First-principles data

MACE-MPA-0 (machine-learned potential) gives ScAg5As (scandium silver arsenide) (P4/mmm) (on the lattice of ScPd5As) an elastic constant C44 of 52.73 GPa, a Poisson's ratio (Hill average) of 0.412, a longitudinal speed of sound in a polycrystal of 5.048 km/s, a transverse speed of sound in a polycrystal of 1.951 km/s and an elastic Debye temperature of 259.0 K.
PET-OMat-S (machine-learned potential) predicts that Fe3Co4Pd intermetallic (Pm) (-0.75% biaxial strain in the (001) plane) has a volume of 11.9 Å³ per atom.
WC gives CuInSnSe4 (copper indium tin selenide) (Imma) a volume of 23.8 Å³ per atom.
DFT (r2SCAN) gives Mo16AgAu intermetallic (C2/m) (+0.8% uniaxial strain along [100]) a volume of 15.9 Å³ per atom.
PET-OMat-S (machine-learned potential) gives HfV2N (hafnium vanadium nitride) (P4/nmm) a lowest optical phonon at the zone centre (negative if imaginary) of 94.90 cm⁻¹.
WC predicts that Y5O7 (yttrium oxide) (C2/m) (+4.5% uniaxial strain along [010], other dimensions held) has a density of states within about 0.4 eV of the Fermi level of 0.168 states/eV per atom.
DFT (PBEsol) gives Al3NbMo4 intermetallic (P4/mmm) a calculated band gap of 0.00 eV.
optPBE-vdW predicts that BaPdRhGe2 (F222) (at 1 GPa) has a calculated band gap of 0.00 eV.
M11 gives Cd4SnO5 (cadmium tin oxide) (I4) a calculated smallest direct gap of 7.776 eV.
r²SCAN+rVV10 gives C4H12Br4FeAs (F-43m) (at 3 GPa) a hole mass (harmonic mean over directions) of 0.806 m_e and a largest spin moment on one atom of 3.815 μB.
DFT (PBEsol) predicts that In2Ga2ZnCuO8 (Pm) has a volume of 11.7 Å³ per atom.
DFT (PBEsol) predicts that Mg2ZrGeO6 (R3) has a static dielectric constant of 16.9.
r²SCAN+rVV10 predicts that PbGeBr4 (C2/m) has a shortest distance from Pb to another atom of 3.012 Å.
DFT (r2SCAN) predicts that Ti2Au3 intermetallic (Cmcm) has a net magnetic moment of 0.38 μB per atom.
DFT (r2SCAN) gives Sr2Al2Se5 (strontium aluminum selenide) (Ima2) a formation energy of -1.53 eV per atom.
DFT (PBEsol) predicts that Pt3Ag2Cu2 intermetallic (C2/m) has a mean distance from the Pt site to its 12 nearest neighbours of 2.730 Å.
hybrid DFT (HSE06) gives FeAgO4 (iron silver oxide) (I-4) (+0.8% biaxial strain in the (100) plane) a volume of 15.3 Å³ per atom.
DFT (PBEsol) gives cubic perovskite BaMoO3 (Pm-3m) a density of states within about 0.4 eV of the Fermi level of 0.385 states/eV per atom.
hybrid DFT (HSE06) predicts that ZrPdAuTl intermetallic (F-43m) has a calculated band gap of 0.00 eV.
DFT (PBEsol) gives NaO2I (C2/c) a bulk modulus of 32 GPa.
rSCAN predicts that Fe4Co3PtB4 (Amm2) has a density of states within about 0.4 eV of the Fermi level of 0.522 states/eV per atom, a spin polarisation near the Fermi level of -51.04 % and a largest spin moment on one atom of 2.601 μB.
DFT (r2SCAN) gives BaSeF6 (C2) (on the lattice of BaSF6) a calculated band gap of 5.03 eV.
Experiment gives MgO (Fm-3m) at ambient pressure a band gap of 7.8 eV. DD-RSH-CAM gives MgO (Pm-3m) (at 12 GPa) a calculated smallest direct gap of 7.847 eV.
PET-OMat-S (machine-learned potential) gives LaPtSnSi (lanthanum platinum tin silicide) (Cmcm) a lowest optical phonon at the zone centre (negative if imaginary) of -29.61 cm⁻¹.